First-principles data

compound & symmetry & system & measured & method & remark & volume [Å³/atom] \\
\hline
cubic Cs$_{2}$NaFeCl$_{6}$ & - & - & volume = 27.64 Å³/atom (300 K, diffraction) & PBEsol & - & 27.0 \\
Mo1 Si1 W2 & No. 40 & - & - & LDA & - & 14.4 \\
Li1 Nb3 O8 & No. 15 & - & Li1 Nb3 O8 (P21/c): volume = 11.39 Å³/atom (diffraction) & MACE-MPA-0 (machine-learned potential) & - & 12.2 \\
wurtzite CdO & - & - & CdO (Fm-3m): volume = 12.94 Å³/atom (diffraction) & SevenNet-l3i5 (machine-learned potential) & - & 17.1 \\
Al2 Mg1 Zn2 & No. 139 & - & - & LDA & - & 17.0 \\
AlB2-type CrB$_{2}$ & No. 191 & +1.5% biaxial strain in the (11-20) plane & unstrained CrB2 (P6/mmm): volume = 7.82 Å³/atom (diffraction) & MACE-MPA-0 (machine-learned potential) & - & 7.7 \\
Nb2VWAl2 & C2/m & - & - & r2SCAN & - & 16.0 \\
S1 Se1 Zr1 & No. 156 & - & - & optB88-vdW & - & 24.2 \\
delafossite AgAlO2 & R-3m & -1.6% biaxial strain in the (0001) plane & unstrained AgAlO2 (P63/mmc): volume = 11.09 Å³/atom (diffraction) & PET-MAD-S 1.6+D3(BJ) (machine-learned potential) & - & 10.6 \\
As2 Ca1 Mn2 & No. 164 & - & - & SevenNet-l3i5 (machine-learned potential) & not the ground state & 19.4 \\
Ag1 Au2 La1 Pd2 & No. 44 & - & - & BEEF-vdW & - & 20.4 \\
Cd2 Hg1 Te4 Zn1 & No. 6 & - & - & LDA & - & 31.6 \\
Ag3 Al5 & No. 35 & - & - & PET-MAD-S 1.6 (machine-learned potential) & - & 16.3 \\
Cu3 S2 Se1 Ta1 Te1 & No. 8 & - & - & optB88-vdW & - & 23.1 \\
HfV2 & I4/mmm & - & HfV2 (Fd-3m): volume = 16.87 Å³/atom (diffraction) & HSE06 & - & 16.3 \\
In2 Pd1 & No. 225 & - & - & PET-OMAD-S (machine-learned potential) & - & 21.4 \\